Computed values

compound & space group & system & functional & result & experiment \\
\hline
Zn2(terephthalate)(terephthalate)(dabco) & - & - & PBE-D4 & E$_{b}$(CF$_{4}$) 19.9 kJ/mol; E$_{b}$(CHF$_{3}$) 30.3 kJ/mol; maximum diameter of a sphere that can be included 9.30 Å; maximum diameter of a sphere that can diffuse through 7.6 Å & - \\
Li3AlTe3 & P1 & - & r2SCAN+rVV10 & ρ$_{calc}$ 3.90 g/cm^3; E$_{coh}$ 3.24 eV/atom & - \\
Pd$_{2}$YSr & P4/mmm & H in an interstitial position ($\mathrm{H_{i}}$) & r²SCAN & binding energy of an extra hydrogen atom to the host lattice 0.57 eV; ΔV$_{rel}$(H_i) 1.7 Å³; change in total magnetization of the cell upon insertion of one H atom 0.00 Bohr magnetons & - \\
Sn & P6/mmm & no spin & PBE & V/N 28.4 A^3/atom & Sn (I41/amd): volume 27.05 Å³/atom (diffraction) \\